First-principles data

| Crystal | Space group | System | experiment | Method | Remark | Result |
|---|---|---|---|---|---|---|
| HfMoN₂ | Pnnm, no. 58 | +1% [010] uniaxial strain | - | PBEsol | - | DOS within ~0.2 eV of E_F 0.404 states/eV per atom; strain energy 1.955 meV atom⁻¹; uniaxial tensile stress (negative in compression) 6.320 GPa |
| FeCo₂Pt₂ | I4/mmm, no. 139 | - | - | TPSS | - | DOS within ~0.2 eV of E_F 0.830 states/eV per atom; spin polarization near E_F -53.80 %; largest atomic spin magnetic moment 2.759 μB |
| SrNi2As2 | I4/mmm | +3% biaxial strain in the (001) plane | - | PBE | - | DOS within ~0.2 eV of E_F 0.545 states/eV per atom; strain energy 9.600 meV atom⁻¹; mean in-plane stress (negative in compression) 3.354 GPa |
| PbSi | I-4m2, no. 119 | - | - | PBE+SOC | - | DOS within ~0.2 eV of E_F 0.490 states/eV per atom; ⟨v_F⟩ 11.13 10⁵ m/s |
| ScNbC2 | R-3m | +1% biaxial strain in the (0001) plane, other dimensions held | - | PBEsol | - | DOS within ~0.2 eV of E_F 0.163 states/eV per atom; ⟨v_F⟩ 5.259 10⁵ m/s; strain energy 3.982 meV atom⁻¹; mean in-plane stress (negative in compression) 5.659 GPa |
| Pt₃CoGeSi₃ | Pm, no. 6 | - | - | revTPSS | - | DOS within ~0.2 eV of E_F 0.286 states/eV per atom |
| L12 Fe₃Pt | Pm-3m, no. 221 | - | ordered moment 2.7 μB (for Fe) | WC | - | DOS within ~0.2 eV of E_F 1.198 states/eV per atom; ⟨v_F⟩ 3.119 10⁵ m/s; spin polarization near E_F -28.90 %; largest atomic spin magnetic moment 2.576 μB |
| Y₂Ni₃AsCl | R3m, no. 160 | - | - | LDA | - | DOS within ~0.2 eV of E_F 0.597 states/eV per atom |
| Pt₄Pd₂GeSi₂ | Immm, no. 71 | +1.5% [010] uniaxial strain | - | MS2 | - | DOS within ~0.2 eV of E_F 0.292 states/eV per atom |
| KIn₂CAs | P4mm, no. 99 | at the lattice parameters of KIn₂CP | - | TPSS | doubtful | DOS within ~0.2 eV of E_F 0.113 states/eV per atom |
| CrB-type MoB | - | at p = 2.5 GPa | - | rSCAN | - | DOS within ~0.2 eV of E_F 0.418 states/eV per atom; ⟨v_F⟩ 6.094 10⁵ m/s |
| PdIr | R-3m, no. 166 | (0001) biaxial strain, ε = -2.4% | - | PBEsol | - | DOS within ~0.2 eV of E_F 1.285 states/eV per atom; ⟨v_F⟩ 4.001 10⁵ m/s; strain energy 33.56 meV atom⁻¹; mean in-plane stress (negative in compression) -16.30 GPa |